Computed values

Calculations on C11H8N2S (P21) with r²SCAN+rVV10 yield a calculated smallest direct band-gap energy Eg,dir of 2.98 eV.

With DFT-HSE06, we obtain for La3RuI3 (P21/m) a calculated smallest direct band-gap energy Eg,dir of 0.17 eV, a calculated band gap with SOC of 0.12 eV and a calculated direct gap Eg,dir with spin-orbit coupling included of 0.16 eV.

Calculations on NaAg2PuCl6 (R-3) with DFT-HSE06 yield a calculated smallest direct band-gap energy Eg,dir of 3.54 eV.

With DFT-HSE06, we obtain for Fr2NaCuF6 (Fm-3m) a calculated smallest direct band-gap energy Eg,dir of 3.80 eV and a calculated band gap with SOC of 3.29 eV.

With DFT-HSE06, we obtain for NaSnN (P63mc) a calculated smallest direct band-gap energy Eg,dir of 2.24 eV, a calculated band gap with SOC of 1.79 eV and a calculated direct gap Eg,dir with spin-orbit coupling included of 2.23 eV.

Measurements on CuScO2 (phase not stated) find a band gap of 3.5 eV. Measurements on CuScO2 (3-layer polytype, R-3m) find an optical gap of 3.88 eV (powder, UV-vis absorption spectra). Calculations on 2H-CuScO2 with DFT-HSE06 yield a calculated smallest direct band-gap energy Eg,dir of 3.74 eV and a calculated band gap with SOC of 3.66 eV.

Calculations on Ba2Mn(AsO4)2 (P-1) with DFT-HSE06 yield a calculated smallest direct band-gap energy Eg,dir of 3.78 eV.

With DFT-HSE06, we obtain for PbTcO4I (C2/m) a calculated smallest direct band-gap energy Eg,dir of 1.94 eV, a calculated band gap with SOC of 1.76 eV and a calculated direct gap Eg,dir with spin-orbit coupling included of 1.81 eV.

Calculations on YGe2NbO8 (I-4m2) with DFT-r2SCAN yield a calculated smallest direct band-gap energy Eg,dir of 3.56 eV.

With DFT-HSE06, we obtain for Cd4CrPaO8 (R3m) a calculated smallest direct band-gap energy Eg,dir of 2.29 eV and a calculated band gap with SOC of 2.27 eV.

With DFT-HSE06, we obtain for MoB2O6 (C2) a calculated smallest direct band-gap energy Eg,dir of 4.30 eV and a calculated band gap with SOC of 4.18 eV.

Experimentally, MgSe (zinc blende, F-43m) has a band gap of 4.05 eV (300 K). Experimentally, MgSe (zincblende, F-43m) has a band gap of 4.0 eV. With DFT-HSE06, we obtain for MgSe (R-3m) a calculated smallest direct band-gap energy Eg,dir of 3.46 eV and a calculated band gap with SOC of 3.33 eV.

Calculations on C14H18CuN4O14 (P-1) with DFT-HSE06 yield a calculated smallest direct band-gap energy Eg,dir of 4.38 eV.

With DFT-HSE06, we obtain for elpasolite Cs2NaLuF6 a calculated smallest direct band-gap energy Eg,dir of 9.03 eV, a calculated band gap with SOC of 8.90 eV and a calculated direct gap Eg,dir with spin-orbit coupling included of 8.90 eV.

Calculations on AgScS2 (R-3m) with DFT-HSE06 yield a calculated smallest direct band-gap energy Eg,dir of 2.93 eV and a calculated band gap with SOC of 2.45 eV.

Calculations on SrNi2V2O8 (R-3) with r²SCAN+U yield a calculated smallest direct band-gap energy Eg,dir of 3.14 eV.

With DFT-HSE06, we obtain for CdGaAlSe3S (P1) a calculated smallest direct band-gap energy Eg,dir of 3.03 eV and a calculated band gap with SOC of 2.94 eV.

With r²SCAN+rVV10, we obtain for HgRe2O8 (P-3) a calculated smallest direct band-gap energy Eg,dir of 3.47 eV and a calculated band gap with SOC of 3.28 eV.

Calculations on FeInGaF6 (C2) with GW (G0W0 from r²SCAN) yield a calculated smallest direct band-gap energy Eg,dir of 4.74 eV, a calculated band gap with SOC of 4.36 eV, a magnitude of the valence-band-edge exchange splitting of 1.87 eV, a CBM splitting between the two spin channels of 0.31 eV, a spectral weight of the quasiparticle peak at the VBM of 0.72 and a CBM quasiparticle weight Z of 0.84.

Calculations on TlBaTeBr (R-3m) with r²SCAN+rVV10 yield a calculated smallest direct band-gap energy Eg,dir of 2.08 eV and a calculated band gap with SOC of 1.71 eV.

With DFT-HSE06, we obtain for RbK2OI (P4/mmm) a calculated smallest direct band-gap energy Eg,dir of 2.02 eV, a calculated band gap with SOC of 2.02 eV and a calculated direct gap Eg,dir with spin-orbit coupling included of 2.02 eV.

With DFT-HSE06, we obtain for K3Ce2YSe6 (C2/m) a calculated smallest direct band-gap energy Eg,dir of 3.19 eV.

With DFT-HSE06, we obtain for C13H13NO2S (P-1) a calculated smallest direct band-gap energy Eg,dir of 3.61 eV and a calculated band gap with SOC of 3.61 eV.

With r²SCAN+U, we obtain for CdNiPuO6 (C2/c) a calculated smallest direct band-gap energy Eg,dir of 0.98 eV and a calculated band gap with SOC of 0.80 eV.

As measured, NaTaO3 (orthorhombic, Pnma) has a band gap of 4.1 eV (direct). As measured, NaTaO3 (perovskite) has a band gap of 4.0 eV (approximate value). With DFT-HSE06, we obtain for tetragonal perovskite NaTaO3 a calculated smallest direct band-gap energy Eg,dir of 4.20 eV, a calculated band gap with SOC of 3.66 eV and a calculated direct gap Eg,dir with spin-orbit coupling included of 4.18 eV.

With DFT-HSE06, we obtain for BiGa(SeO3)3 (P212121) a calculated smallest direct band-gap energy Eg,dir of 5.07 eV, a calculated band gap with SOC of 4.40 eV and a calculated direct gap Eg,dir with spin-orbit coupling included of 4.42 eV.

Calculations on K8OI3Cl3 (R-3m) with r²SCAN+rVV10 yield a calculated smallest direct band-gap energy Eg,dir of 2.28 eV and a calculated band gap with SOC of 2.28 eV.

Calculations on AgMgPdF6 (C2/c) with DFT-HSE06 yield a calculated smallest direct band-gap energy Eg,dir of 1.73 eV.

Calculations on NpP2S6 (P42/m) with DFT-HSE06 yield a calculated smallest direct band-gap energy Eg,dir of 1.81 eV.

With DFT-HSE06, we obtain for CsZn4As3 (P4/mmm) a calculated smallest direct band-gap energy Eg,dir of 0.59 eV, a calculated band gap with SOC of 0.48 eV and a calculated direct gap Eg,dir with spin-orbit coupling included of 0.48 eV.

With DFT-HSE06, we obtain for K2CeAu2Se4 (C2/m) a calculated smallest direct band-gap energy Eg,dir of 1.04 eV, a calculated band gap with SOC of 0.78 eV and a calculated direct gap Eg,dir with spin-orbit coupling included of 0.94 eV.

Calculations on Na2AgYCl6 (R3) with DFT-HSE06 yield a calculated smallest direct band-gap energy Eg,dir of 5.42 eV and a calculated band gap with SOC of 5.26 eV.